We ran MS-PBEl on Rb2Na2SeTe (space group P4mm) and found that its computed bandgap energy is 2.45 eV.
When WC-type ZrTe (under biaxial strain of +2.4% in the (101̄0) plane) is calculated with DFT (LDA), the V/N is 23.7 Å³/atom. Measurements on unstrained ZrTe (P-6m2) find a volume of 23.63 Å³/atom (diffraction).
When Ge1 O4 Sr2 (space group P2₁/m) (pressure: 4 GPa) is calculated with DFT-PBEsol, the V/N is 14.6 Å³/atom.
We ran PET-OMAD-S (machine-learned potential) on Au2 In1 Ta2 (space group I4/mmm) (remark: without LO-TO splitting) and found that its highest Γ-point phonon frequency is 149 cm^-1.
We ran DFT-r2SCAN on C15 ZrCo₂ (space group Fd3̄m) (-0.8% uniaxial deformation along [001]) and found that its bulk resistivity at room temperature is 45.1 μΩ cm.
When NbPt2 (space group Immm) (+1.6% biaxial strain in the (001) plane, other dimensions held) is calculated with DFT-r2SCAN (remark: without LO-TO splitting), the highest Γ-point phonon frequency is 174 cm^-1.
When Al2 Ga1 In2 N5 (space group I4̄m2) is calculated with DFT-PBEsol, the v_t (polycrystal) is 3.802 km s⁻¹ and the Debye characteristic temperature from elastic data is 544.5 K.
We ran HSE06+BSE on α-cristobalite SiO2 (space group P41212) (+3% uniaxial strain along [001], other dimensions held) and found that its binding energy of the lowest zero-momentum exciton is 1.287 eV and its n at 589 nm including e–h interaction is 1.516. Experiment gives unstrained SiO2 (low-cristobalite, P41212) a refractive index of 1.487 (at 589 nm, 298 K, synthetic, mean index, white light, immersion). Experiment gives unstrained SiO2 (α-quartz, P3121) an exciton binding energy of 0.6 eV (single crystal, approximate, absorption edge minus first exciton peak).